Calculated properties

compound & space group & case & theory & remark & result & expt. \\
\hline
Fe4BAs2 & I4/mcm, tetragonal & compare: mixture & PBEsol against the same mixture relaxed again & - & PBEsol decomposition energy ΔE_decomp (compound minus competing-phase mixture) 102 meV atom⁻¹ & - \\
magnesium manganese tantalum nitride (Mg4MnTaN6) & C2, monoclinic & (10-1) surface plane, slab: large & r2SCAN & - & DFT-r2SCAN adsorption energy of atomic oxygen 0.51 eV & - \\
magnesium manganese silicide (MgMn6Si6) & P6/mmm, hexagonal & - & r2SCAN & - & shear elastic modulus 102 GPa; E 249 GPa & - \\
intermetallic Ni2VPb & Pmmn, orthorhombic & - & r2SCAN & - & density 9.20 g/cc; energy of cohesion 4.14 eV per atom; electronic density of states at the Fermi level N(E_F) 0.587 per eV per atom & - \\
Sr3LaAl8 & Pmma & - & r2SCAN & the magnetic order is undecided & magnetic moment 0.07 μ_B/atom & - \\
intermetallic ThAl3 & P6_3/mmc, hexagonal & (20-21) surface plane & r2SCAN & - & surface formation energy 1.28 J m-2 & - \\
6R-TaS2 & R3m & - & r²SCAN+rVV10 & - & ΔH_f -1.20 eV per atom & TaS2 (P63/mmc): formation enthalpy -354 kJ/mol (powder, Kubaschewski's thermochemical tables) \\
aluminum rhodium oxide (AlRhO3) & P6_3/mmc, hexagonal & (10-11) surface plane & r2SCAN & - & surface formation energy 2.48 J m-2 & - \\
titanium tungsten beryllium silicide (Ti3W3Be4Si2) & Amm2, orthorhombic & (211) surface plane & r2SCAN & - & surface formation energy 2.98 J m-2 & - \\
SiO2 (silica) & I-43m, cubic & - & HSE06 & - & theoretical lowest direct bandgap 7.68 eV & SiO2 (P42/mnm): optical gap 8.75 eV (single crystal, 290 K, optical absorption threshold) \\
Na2SiTeSe2 & Cmc21 & - & r²SCAN+rVV10 & - & cell volume per atom 30.2 Å3/atom & - \\
LiNbO2F2 & P2_1/c, monoclinic & (100) surface plane & r²SCAN+rVV10 & - & E_vac − E_CBM (semilocal DFT) 4.38 eV; IE (semilocal DFT) 8.40 eV & - \\
W2N3 (ditungsten trinitride) & P6_3/mcm, hexagonal & (11-24) surface plane & r2SCAN & - & E_vac − E_F 4.52 eV & - \\
crednerite CuMnO2 & - & (100) surface plane, on: cation & r²SCAN+U & - & CO adsorption energy at a metal or metalloid cation site -0.27 eV; H2O adsorption energy at a metal or metalloid cation site -0.43 eV; adsorption energy difference (CO minus H2O) at a metal or metalloid cation site 0.16 eV & - \\
Mg18Ti6O23 & Pmmm & neutral Ti vacancy, Ti-rich & r2SCAN & - & ΔE_f 0.74 eV & - \\
intermetallic FeNiIn & F-43m, cubic & - & r2SCAN & - & largest atom-resolved magnetic moment 3.09 Bohr magnetons; spontaneous magnetization 0.71 T; abs(P(E_F)) 66 %; energy of the lowest non-ferromagnetic order relative to the ferromagnetic state 188 meV per magnetic atom & - \\
iron aluminum boride (Fe2AlB2) & P4/mbm, tetragonal & - & r2SCAN & - & bulk elastic modulus 256 GPa & Fe2AlB2 (Cmmm): bulk modulus 162.4 GPa (298 K, mechanical resonance) \\
ZnSi3C2N2 & P-4m2 & (001) surface & r2SCAN & - & VBM depth below vacuum 3.38 eV & - \\
Ba7SrPb6Ti2O24 & R32, rhombohedral & gap: HSE06, wavelength: 589, thickness: 500 & r²SCAN with independent particles and HSE06's gap, where absorption reaches 1 per μm & 0.37 eV above the gap & absorption onset (α = 1 μm⁻¹) 2.28 eV & - \\
Co4Sc3Cr2V3O16 & P2_1, monoclinic & (001) surface plane & r2SCAN & - & surface formation energy 1.28 J m-2 & - \\
Ti2VPbSnC2 & P3m1, trigonal & - & r2SCAN & - & ΔH_f -0.51 eV per atom & - \\
CuZnAsO4 & R3, rhombohedral & - & HSE06 & - & cell volume per atom 13.8 Å3/atom & - \\
titanium silver carbide (Ti3Ag4C2) & P-3m1, trigonal & - & r2SCAN & - & bulk elastic modulus 128 GPa & - \\
scandium germanide (Sc13Ge16) & Cmcm, orthorhombic & - & r2SCAN & - & elongation ratio of the Wulff shape 1.07; flatness of the minimum-surface-energy crystal shape 1.1; average surface energy γ_avg of the Wulff particle 1.09 J m-2; 5 nm particle formation energy -0.608 eV per atom; sphericity of the Wulff shape 0.86 & - \\